BaMg2Ag2Ga2 (R-3m), (10-11) surface, 11.6 Å film | DFT (LDA) (remark: doubtful: it includes the strain energy of another functional's geometry) | surface energy 1.04 J/m²
molybdenum digermanide (MoGe$_2$) (P6$_2$22), (0001) facet, 6.7 Å film | DFT-HSE06 | theoretical band gap 0.00 eV [experiment: bulk MoGe2 (phase not stated): band gap = 0 eV (metallic, no gap)]
Th3N4 (R-3m) | DFT-HSE06 | theoretical widest gap near the Fermi level 2.386 eV | theoretical gap between filled and empty levels 2.386 eV [experiment: band gap = 1.7 eV]
Cs2Cu2SSe (Amm2) | DFT-PBEsol | shear modulus (Hill average) 6.59 GPa | Young's modulus (Hill average) 17.51 GPa | Poisson's ratio (Hill average) 0.329 | longitudinal speed of sound in a polycrystal 2.505 km/s | transverse speed of sound in a polycrystal 1.266 km/s
Co$_2$ScLaGeSi (Imm2) | DFT (LDA) (remark: doubtful: it includes the strain energy of another functional's geometry) | formation energy -0.71 eV per atom
Sn$_4$Sr$_3$Sb (I4/mcm), point defect La$_\text{Sr}$ (11-fold site), 1 in 12 | WC | density of states within about 0.4 eV of the Fermi level 0.441 states/eV per atom
As4Se3 (R-3m), P substituting for As (3-fold site), 1 in 28 | DFT (LDA) (remark: doubtful: it includes the strain energy of another functional's geometry) | substitution energy 0.17 eV
TaSc$_4$S$_2$ (Cmcm) | PET-MAD-S 1.6 (machine-learned potential) | shear modulus (Hill average) 47.77 GPa | Young's modulus (Hill average) 120.0 GPa | highest zone-centre vibration of the computed cell 350.9 cm⁻¹ | Poisson's ratio (Hill average) 0.256 | longitudinal speed of sound in a polycrystal 5.405 km/s | transverse speed of sound in a polycrystal 3.096 km/s
InAl3Sb4 (R3m), (11-20) surface, 11.1 Å film | DFT-PBEsol | surface energy 0.56 J/m²
GaAg$_2$Ca$_4$ (R$\bar{3}$m), (10$\bar{1}$1) facet, 13.1 Å film | DFT-r2SCAN | surface energy 0.69 J/m²
Pb3SSeTe (P3m1, trigonal), neutral lead antisite on the tellurium site (site 1 of 2), 36-atom cell | DFT-HSE06 (remark: doubtful: the moment doesn't fit the electron count, so bands are partly filled on this k-mesh) | theoretical gap between filled and empty levels 0.000 eV | net spin moment of the cell 1 μB | largest spin moment on one atom 0.173 μB
In$_4$Lu$_2$C$_3$At$_6$ (C2/m) | r²SCAN+D3(BJ) | formation energy -0.23 eV per atom
AlGa$_2$CuSr (I$\bar{4}$m2), (100) facet, 8.4 Å film | DFT-PBEsol | work function 3.78 eV
AlPd (P2$_1$3), point defect Nb$_\text{Al}$, 1 in 16 | DFT-r2SCAN | density of states within about 0.4 eV of the Fermi level 0.204 states/eV per atom
niobium pentoxide (Nb$_2$O$_5$) (P$\bar{1}$), point defect Sn$_\text{Nb}$, 1 in 8 | DFT-r2SCAN | substitution energy 6.15 eV
CrLi$_2$NaO$_4$ (I$\bar{4}$2m), (100) facet, 7.5 Å film | DFT-r2SCAN | net magnetic moment 0.12 μB per atom
Co$_8$NbTa$_2$Ti (Pmm2), neutral point defect Vac$_\text{Ta}$ (next to 12 Co, 2 Nb and 2 Ta), 24-atom cell | DFT-HSE06 | density of states within about 0.4 eV of the Fermi level 0.571 states/eV per atom | spin polarisation near the Fermi level 16.94 % | net spin moment of the cell 29.43 μB | largest spin moment on one atom 2.157 μB
cuprite cuprous oxide, point defect Sb$_\text{Cu}$, 1 in 16 | DFT-HSE06 (remark: doubtful: it includes the strain energy of another functional's geometry) | substitution energy 1.58 eV
Zn$_6$NiIrBa$_2$ (R$\bar{3}$m), (11$\bar{2}$0) facet, 9.9 Å film | DFT (LDA) (remark: doubtful: it includes the strain energy of another functional's geometry) | surface energy 1.41 J/m²
W$_4$NbTa$_2$ (Cm), point defect Hf$_\text{Ta}$ (8-fold site), 1 in 8 | DFT-PBEsol | substitution energy 0.63 eV
Pd$_2$ZrLa (P4/mmm) | PET-OMat-S (machine-learned potential) | lowest optical phonon at the zone centre (negative if imaginary) 52.23 cm⁻¹
Zr3Ag3S8 (R-3m), In substituting for Ag (6-fold site), 1 in 6 | DFT-HSE06 | substitution energy -3.15 eV
InAg$_2$Y$_5$ (I4/mcm) | HSE03 | density of states within about 0.4 eV of the Fermi level 1.011 states/eV per atom
In$_4$PAs$_3$ (R$\bar{3}$m), (10$\bar{1}$0) facet, 5.7 Å film | DFT-r2SCAN | density of states within about 0.2 eV of the Fermi level 0.288 states/eV per atom